{"formula": "ordered Ta₀.₇₅Nb₀.₂₅W", "sg": "No. 123", "xc": "HSE06 hybrid DFT", "calculated bandgap [eV]": 0.00}
{"formula": "Cs₂AuGaH₆ (cesium gold gallium hydride)", "sg": "No. 8", "xc": "DFT (PBEsol)", "remark": "without LO-TO splitting", "highest optical phonon frequency at Γ [1/cm]": 2019}
{"formula": "La-Ni-Al compound La₂Ni₂Al", "sg": "No. 71", "xc": "AM05", "density of states N(E) averaged over approximately EF ± 0.2 eV [states/eV per atom]": 0.814}
{"formula": "GaAlB₂As₄", "sg": "No. 38", "xc": "DFT-LDA", "lowest zone-center optical phonon frequency (negative if imaginary) [1/cm]": 73.55}
{"formula": "Ba-Na-Y compound BaNa₂Y", "sg": "No. 123", "xc": "DFT (PBEsol)", "remark": "without LO-TO splitting", "highest optical phonon frequency at Γ [1/cm]": 147}
{"formula": "Mo₃Ge₂Si₄", "sg": "No. 21", "case": "keeping the Ta₃Ge₂Si₄ lattice", "xc": "HSE06 hybrid DFT", "calculated lowest direct bandgap [eV]": 0.765}
{"formula": "hexagonal diamond Sn", "case": "-1.5% equibiaxial strain in (0001)", "expt.": "unstrained Sn (I41/amd): volume = 27.05 Å³/atom (diffraction)", "xc": "GFN1-xTB (tight binding)", "average volume per atom [A^3/atom]": 33.9}
{"formula": "BaS3", "sg": "Aea2", "case": "-2.4% uniaxial strain along [010]", "expt.": "BaS3 (P-421m): optical gap = 2.6 eV (give or take 0.1, at room temperature, from a Tauc plot of transmittance, on a polycrystalline film)", "xc": "DFT (PBEsol)", "calculated lowest direct bandgap [eV]": 0.969}
{"formula": "Mg₂Cd₂Se₃Te", "sg": "No. 6", "xc": "HSE06 hybrid DFT", "calculated lowest direct bandgap [eV]": 1.944}
{"formula": "Li₂CdGeS₃Se", "sg": "No. 8", "xc": "r2SCAN+SOC", "calculated lowest direct bandgap [eV]": 2.384}
{"formula": "Mg2Hg2SSe3", "sg": "P3m1", "xc": "DFT (PBEsol)", "remark": "without LO-TO splitting", "highest optical phonon frequency at Γ [1/cm]": 343}
{"formula": "GaAl₂N₃ (gallium aluminum nitride)", "sg": "No. 129", "case": "+1.2% equibiaxial strain in (110)", "xc": "DFT (PBEsol)", "E_strained − E_unstrained [meV atom⁻¹]": 3.123, "average of the two in-plane principal stresses (tension taken as positive) [GPa]": 4.815}